Calculated properties

At the DFT-PBEsol level, B2 PdCu (space group Pm-3m) (under uniaxial strain of -1% in the [110] direction) (remark: without LO-TO splitting) shows a highest-frequency Γ mode without LO–TO splitting of 227 cm⁻¹. According to DFT-r2SCAN, L12 TiPd3 (space group Pm-3m) has an E_f of -0.7 eV atom⁻¹. Experimentally, TiPd3 (P63/mmc) has a formation enthalpy of -260 kJ/mol. According to WC, copper vanadium selenide (Cu3VSe4) (space group P-43m) has a harmonic mean of the directional hole effective masses of 0.566 m₀. At the r²SCAN+D3(BJ) level, MgZnO2 (space group R-3m) (biaxially strained by +3% in the (0001) plane) shows an elastic strain energy of 19.00 meV/atom and an average in-plane stress (σxx + σyy)/2 (tensile > 0) of 10.56 GPa. At the DFT-PBEsol level, rock-salt calcium selenide (under uniaxial strain of +2.25% in the [001] direction) shows a harmonic mean of the directional hole effective masses of 0.381 m₀, a Voigt–Reuss–Hill shear modulus of 33.52 GPa, a VRH Young's modulus of 81.76 GPa, an elastic strain energy of 4.011 meV/atom and a stress along the uniaxial loading direction (positive for tension) of 2.217 GPa. According to DFT-r2SCAN, KO3Br (space group R3m) (biaxially strained by +2.4% in the (0001) plane) (remark: doubtful) has a harmonic mean of the directional hole effective masses of 2.733 m₀. At the PBEsol+D3 level, rock-salt InN (space group Fm-3m) shows a theoretical lowest direct band-gap energy E_dir of 1.074 eV. Experiment gives InN (P63mc) a band gap of 0.7 eV (photoluminescence). At the PET-OMAD-S (machine-learned potential) level, L12 Pt3Sn (space group Pm-3m) (at 9 GPa) shows a bulk modulus of 252 GPa.